First-principles data

crystal, space group, case, lab value, functional, remark, result
Mg4LaIr2, P42/mnm, "(100) face, 12.6 Å thick", -, vdW-DF-C09, -, workfunction 3.48 eV
ZnAlSbTe, R3m, -, -, r²SCAN, -, formation enthalpy -0.40 eV per atom
Al3GaGe4O14, P1, -, -, SevenNet-l3i5 (machine-learned potential), -, bulk modulus B_0 104 GPa
Ba2Cu2O3, C2/m, -, -, SG4, -, total (electronic + ionic) dielectric constant 11.0
TiNiAl2, Cmcm, "(001) surface, 9.4 Å film", -, HSE, -, workfunction 3.95 eV
Ba2SiO4, P21/m, -, -, r²SCAN, -, calculated bandgap energy 5.23 eV
CaIrP, I41md, "(110) face, 11.7 Å thick", -, vdW-DF-C09, -, electronic density of states near the Fermi level (within about 0.2 eV) 0.353 states/eV per atom
InSbTe3, Pnma, "two-dimensional (2D) nanosheet, 1 monolayer", -, HSE06+D3(BJ), -, calculated lowest direct band-gap energy E_dir 1.500 eV; directional harmonic mean hole mass ⟨1/m_h*⟩⁻¹ 0.340 m_e
Ti2NbRu6Al3, P-3m1, "neutral Al-on-Ru antisite (next to 4 Al, 1 Nb and 3 Ti), 36-atom cell, from the pure elements", -, r2SCAN+SOC, doubtful: it includes the strain energy of another functional's geometry, energy of formation 0.11 eV
C15 TiCo2, Fd-3m, "substitutional Sb on the Co site (Sb_{Co}), on 1 of 16 sublattice sites", -, GGA-PBEsol, -, lattice parameter a 6.639 Å; mean distance between the dopant and its 6 nearest neighbours 2.440 Å; atomic volume change ΔΩ/Ω_0 3.981 %
SrMgIrO6, P312, "neutral missing O atom (v_{O}), 27-site supercell", -, r²SCAN, -, average nearest-neighbor outward relaxation at the defect site 0.277 Å; maximum host-atom displacement 0.380 Å
HfTi2V2N5, I4/mmm, "(110) face, 4.2 Å thick", -, HSE, doubtful, workfunction 2.59 eV
TiAl3-type Pd3In, I4/mmm, -, -, PBEsol+DMFT, -, largest long-lived d-shell local moment in the paramagnetic state 0.014 μB; highest instantaneous on-site magnetic moment of the d electrons 0.684 μB
MgHfTi2O7, C2, "neutral Ti self-interstitial (Ti_{i}), 33-site supercell", -, AM05, "doubtful: the moment doesn't fit the electron count, so bands are partly filled on this k-mesh", total magnetization of the cell 2.783 μB; maximum local spin moment 1.209 μB
Sc5PdNi4, P4/mmm, "(110) face, 4.5 Å thick", -, HSE, -, workfunction 3.21 eV
La2InGe, Amm2, "(010) face, 13.9 Å thick", -, r2SCAN+SOC, -, workfunction 3.15 eV
ZrTi2Sn2S10, C2/m, "two-dimensional (2D) nanosheet, 1 monolayer", -, rVV10, -, IP 6.57 eV
Li2ThTl2S4, C2/m, "neutral missing Th atom (v_{Th}), 36-atom host supercell, chemical potentials taken from the elemental phases", -, HSE, doubtful: it includes the strain energy of another functional's geometry, energy of formation 8.51 eV
La3Pt2Si4, C2/m, -, -, r2SCAN+SOC, -, electronic density of states near the Fermi level (within about 0.2 eV) 0.506 states/eV per atom
Fe4CoNi7, P-1, "neutral missing Ni atom (v_{Ni}) (site 3 of 4), 24-atom host supercell, chemical potentials taken from the elemental phases", -, PET-OMat-S (machine-learned potential), -, energy of formation 1.82 eV
Pb2SeTe, C2/m, "(010) face, 11.1 Å thick", "bulk PbSe0.5Te0.5 (alloy, Fm-3m): band gap = 0.3 eV (300 K, optical gap)", HSE, -, calculated bandgap energy 0.65 eV
Al2S2Se, C2/m, "two-dimensional (2D) nanosheet, 1 monolayer", -, HISS, doubtful, conduction band minimum below the vacuum level 2.93 eV
MgHfZrPd, P4mm, "(110) face, 6.9 Å thick", -, r2SCAN+SOC, -, workfunction 3.82 eV
Cu2ZnBr4, P-42m, -, -, GGA-PBEsol, -, lattice parameter a 5.607 Å; c 5.452 Å; calculated density 4.961 g/cm³; average nearest-neighbor distance ⟨d_NN⟩ 2.425 Å; mean interatomic distance between copper and its 4 nearest neighbouring atoms 2.428 Å
W4MoS7Se3, Cm, "neutral W interstitial, 30-atom cell", -, HSE, -, calculated widest DOS gap near the Fermi level E_F 0.353 eV; calculated E_gap (HOMO-LUMO) 0.000 eV
MnPd4Cu4, -, "(110)-oriented film, ~11 Å thick, indexed on the ordered crystal's axes, outermost Cu replaced by Au", -, GGA-PBEsol, -, electronic density of states near the Fermi level (within about 0.2 eV) 0.447 states/eV per atom; degree of spin polarisation around E_F 4.56 %; maximum local spin moment 3.746 μB
La2Pt2Ga3Ge3, C2, -, -, WC, -, electronic density of states near the Fermi level (within about 0.4 eV) 0.305 states/eV per atom
TiZnIn2, P4/mmm, "substitutional Li on the Zn site (Li_{Zn}), on 1 of 8 sublattice sites", -, MACE-MPA-0 (machine-learned potential), -, substitution energy E_sub -0.46 eV
FeCo2Ga, Fm-3m, "In substituting for Fe, 1 in 8", -, GGA-PBEsol, -, substitution energy E_sub 1.20 eV
HfZrBiSb, P-3m1, "(11-20) face, 8.2 Å thick", -, HSE12s, -, workfunction 4.42 eV
GaAlAsSb, P-4m2, "substitutional Si on the As site (Si_{As}), on 1 of 8 sublattice sites", -, r²SCAN, -, lattice parameter a 4.170 Å; c 11.89 Å; mean distance between the dopant and its 4 nearest neighbours 2.431 Å; atomic volume change ΔΩ/Ω_0 -0.114 %
MgLaRhSi2, I-4m2, "Al substituting for Si, 1 in 10", -, r²SCAN, -, lattice parameter a 4.181 Å; c 10.91 Å; mean distance between the dopant and its 5 nearest neighbours 2.590 Å; atomic volume change ΔΩ/Ω_0 1.073 %